Ca6HfO8 in Fm-3m, no. 225 was studied in HSE06, where its volume equals 14 Å³ per atom.
Within r2SCANh, LiIn(CN2)2 in Pbcn, no. 60 is found to have a volume of 12 Å³ per atom.
orthorhombic perovskite SrRhO3 was studied in r2SCAN, where its volume equals 12 Å³ per atom.
Cu3TaTeSe2S in Cm, no. 8 was studied in r2SCAN, where its volume equals 23 Å³ per atom.
MgPt7Si2 in I4/mmm, no. 139 was studied in r2SCAN+rVV10, where its volume equals 15 Å³ per atom.
Measurements on Sr2Si (Pnma) find a volume of 33.35 Å³/atom (diffraction). Within HSE06, cubic distrontium silicide is found to have a volume of 37 Å³ per atom.
Experimentally, CsMn2P2 (I4/mmm) has a volume of 23.87 Å³/atom (diffraction). CsMn2P2 in I4/mmm was studied in r2SCAN, where its volume equals 24 Å³ per atom.
Hg2NpO4 in C2/c, no. 15 was studied in r2SCAN+rVV10, where its volume equals 19 Å³ per atom.
Within r2SCAN+rVV10, CuGa3(NO2)4(NO3)16 in C2, no. 5 is found to have a volume of 12 Å³ per atom.
In experiments on KCuTe (P63/mmc), the volume is 28.57 Å³/atom (diffraction). KCuTe in P4/nmm, no. 129 was studied in r2SCAN+rVV10, where its volume equals 26 Å³ per atom.
Experimentally, Gd2O3 (Ia-3) has a volume of 15.70 Å³/atom (diffraction). monoclinic Gd2O3 in C2/m was studied in r2SCAN+rVV10, where its volume equals 14 Å³ per atom.
ordered Sn0.75Ge0.25Te in R3m, no. 160 was studied in r2SCANh, where its volume equals 32 Å³ per atom.
Fe6Ni5Rh in Cmmm was studied in r2SCAN, where its volume equals 12 Å³ per atom.
Within r2SCAN, Sr3Al5 in P63/mmc, no. 194 is found to have a volume of 26 Å³ per atom.
ordered TaW2.5Mo2.5 in C2/m, no. 12 was studied in r2SCAN, where its volume equals 16 Å³ per atom.
Within HSE06, Ag2CuPO4 in P1, no. 1 is found to have a volume of 13 Å³ per atom.
arsenic pentaselenide in Fdd2, no. 43 was studied in r2SCAN+rVV10, where its volume equals 31 Å³ per atom.
Within r2SCAN+rVV10, magnesium indium oxide in P4122, no. 91 is found to have a volume of 12 Å³ per atom.
Within r2SCAN+rVV10, Zr2TcIn in Fm-3m, no. 225 is found to have a volume of 20 Å³ per atom.
Within r2SCAN+U, YMoO3 in Pnma is found to have a volume of 12 Å³ per atom.
Within r2SCAN+U+rVV10, BiGaO4 in I41md, no. 109 (without spin polarization) is found to have a volume of 12 Å³ per atom.
magnesium cyanamide in R-3m, no. 166 was studied in HSE06, where its volume equals 11 Å³ per atom.
Cu2Al2Te3S in C2, no. 5 was studied in r2SCAN, where its volume equals 25 Å³ per atom.
As measured, In2S3 (R-3c) has a volume of 21.83 Å³/atom (diffraction). Within HSE06, In2S3 in P61 is found to have a volume of 27 Å³ per atom.